tetragonal magnesium zinc fluoride Mg2ZnF6 (space group P42/mnm, no. 136) | HSE06 | calculated band gap: 8.03 eV
tetragonal potassium lithium mercury sulfide KLiHgS2 (space group I-4m2, no. 119) | r²SCAN+rVV10 | calculated band gap: 1.41 eV
ZrOs2 (space group P63/mmc) | r2SCAN | calculated band gap: 0.00 eV; vs observed: band gap = 0 eV (a metal, no gap)
orthorhombic lithium strontium phosphide LiSrP (space group Pnma, no. 62) | HSE06 | calculated band gap: 1.89 eV
rhombohedral intermetallic NaPb (space group R-3m, no. 166) | r²SCAN+rVV10 | calculated band gap: 0.00 eV
wurtzite InP (space group P63mc) | HSE06 | calculated band gap: 1.44 eV; vs observed: InP (P63mc): band gap = 1.42 eV (nanostructure, 300 K, photoluminescence)
monoclinic sodium bromite (NaBrO2) (space group P21/c, no. 14) | HSE06 | calculated band gap: 3.64 eV
orthorhombic copper niobium oxide Cu3NbO4 (space group Cmmm, no. 65) | DD-r²SCANH with spin-orbit coupling | calculated band gap: 1.26 eV